{"formula": "Na4H3F", "sg": "P4/mmm", "xc": "SevenNet-l3i5 (machine-learned potential)", "cell volume per atom [Å^3/atom]": 13.9}
{"formula": "ordered GaAs0.5Sb0.5", "sg": "P-4m2", "case": "on the lattice of In2AsSb", "xc": "r²SCAN+D3(BJ)", "compression modulus [GPa]": 20}
{"formula": "LiYCu4", "sg": "F-43m", "case": "-2.25% uniaxial strain along [110], other dimensions held", "xc": "LDA", "average DOS within approximately ±0.2 eV of the Fermi level [states/eV per atom]": 0.557, "energy relative to the unstrained structure [meV atom⁻¹]": 3.836, "uniaxial stress (tension positive) [GPa]": -4.320}
{"formula": "TiSi3C4", "sg": "P-4m2", "xc": "HSE06", "calculated smallest direct gap [eV]": 2.234}
{"formula": "ZrSiC2", "sg": "R3m", "case": "+4.5% biaxial strain in the (0001) plane", "xc": "PBE", "calculated band gap [eV]": 1.24}
{"formula": "Ti3Co3Ge2Si", "sg": "P-62m", "xc": "LDA", "remark": "doubtful: it includes the strain energy of another functional's geometry", "ΔEf [eV/atom]": -0.72}
{"formula": "TiNbAl6", "sg": "P4/mmm", "xc": "PBEsol", "mass density [g/cm³]": 4.032, "average nearest-neighbor distance [Å]": 2.697, "lattice parameter a [Å]": 3.814, "length of lattice vector c [Å]": 8.572, "⟨d⟩ from the Ti site to its 12 NNs [Å]": 2.803}
{"formula": "ordered In0.2Ga0.8As0.4Sb0.6", "sg": "R3m", "case": "+3% biaxial strain in the (0001) plane, other dimensions held", "xc": "PET-OMat-S (machine-learned potential)", "energy relative to the unstrained structure [meV atom⁻¹]": 17.55, "half-trace of the in-plane stress tensor (compression negative) [GPa]": 3.024}
{"formula": "Pd8PI", "sg": "P-4", "case": "+1% uniaxial strain along [110]", "xc": "PET-MAD-S 1.6 (machine-learned potential)", "energy relative to the unstrained structure [meV atom⁻¹]": 0.534, "uniaxial stress (tension positive) [GPa]": 1.084}
{"formula": "MnP-type platinum silicide", "case": "-2.25% biaxial strain in the (010) plane", "lab value": "PtSi (Pnma): a = 5.577, b = 3.587, c = 5.916 Å (diffraction, on the paper's own axes); unstrained PtSi (orthorhombic, Pnma): density 12.4 g/cm³ (298 K)", "xc": "r2SCAN", "lattice parameter a [Å]": 5.485, "lattice parameter b [Å]": 3.703, "length of lattice vector c [Å]": 5.825, "mass density [g/cm³]": 12.53, "average nearest-neighbor distance [Å]": 2.402, "shortest center-to-vertex distance in the Pt coordination polyhedron [Å]": 2.402}
{"formula": "SrCaC2O6", "sg": "Pmc21", "case": "+2.25% biaxial strain in the (001) plane", "xc": "PBEsol", "electron effective mass m* [m_e]": 1.13}
{"formula": "ReSTe", "sg": "R3m", "xc": "r²SCAN+D3(BJ)", "average DOS within approximately ±0.2 eV of the Fermi level [states/eV per atom]": 0.755, "average electron speed at the Fermi level [10⁵ m/s]": 3.094}
{"formula": "SiGeP2O", "sg": "P2_1", "xc": "LAK", "directionally averaged hole effective mass (harmonic mean) [m_e]": 0.819}
{"formula": "ordered In0.5Al0.5N", "sg": "P3m1", "lab value": "In0.5Al0.5N (alloy, wurtzite, P63mc): optical gap 2.56 eV (film, sputtered on sapphire, degenerate n-type 10^20-10^21 cm-3, Burstein-Moss shifted)", "xc": "GW (G0W0@PBE)", "calculated smallest direct gap [eV]": 1.498}
{"formula": "V2Al5", "sg": "P4/mbm", "case": "-0.5% biaxial strain in the (001) plane", "xc": "PBE", "average DOS within approximately ±0.4 eV of the Fermi level [states/eV per atom]": 0.583}
{"formula": "ordered AlP0.5As0.5", "sg": "R3m", "xc": "PBE+D4", "vt (polycrystal) [km s⁻¹]": 3.820, "elastic-constant Debye temperature TD [K]": 454.5}